Calculated properties

1. Be<sub>3</sub>ZnTeS<sub>3</sub> in R3m, no. 160: optPBE-vdW volume 18.0 Å³/atom
2. ordered Cd<sub>0.75</sub>Zn<sub>0.125</sub>Hg<sub>0.125</sub>S<sub>0.75</sub>Te<sub>0.25</sub> in P1, no. 1: Stillinger-Weber (force field) volume 26.3 Å³/atom
3. Sc<sub>3</sub>RuCoAl<sub>2</sub>Ga<sub>2</sub> in Pm, no. 6: DFT (PBEsol) volume 16.2 Å³/atom
4. Ta<sub>2</sub>NbVS<sub>10</sub> (tantalum niobium vanadium sulfide) in Pm, no. 6: PET-MAD-S 1.6+D3(BJ) (machine-learned potential) volume 26.7 Å³/atom
5. intermetallic FeZn<sub>3</sub> in I4/mmm, no. 139: r2SCAN meta-GGA (remark: doubtful) volume 13.1 Å³/atom
6. RbNa2AsCl6 in R-3: r2SCAN meta-GGA volume 30.7 Å³/atom
7. MgAg<sub>2</sub>SnSe<sub>4</sub> (magnesium silver tin selenide) in I-42m, no. 121: r2SCAN meta-GGA volume 27.4 Å³/atom
8. AgGaS<sub>2</sub> (silver thiogallate) in P3m1, no. 156: DFT (PBEsol) volume 18.5 Å³/atom; vs measured: AgGaS2 (I-42d): volume = 21.30 Å³/atom (diffraction)
9. ordered PbTe<sub>0.1</sub>S<sub>0.1</sub>Se<sub>0.8</sub> in P-1, no. 2: HSE06 hybrid DFT volume 29.6 Å³/atom
10. intermetallic Ru<sub>2</sub>Pt<sub>2</sub>NiAl<sub>5</sub> in P4/mmm, no. 123: DFT (PBEsol) volume 13.3 Å³/atom
11. Cr2NbMoN4 in P3m1: r2SCAN meta-GGA volume 9.2 Å³/atom
12. Ta<sub>2</sub>ZnCl<sub>6</sub> (tantalum zinc chloride) in C2/m, no. 12: r²SCAN+D3(BJ) volume 20.3 Å³/atom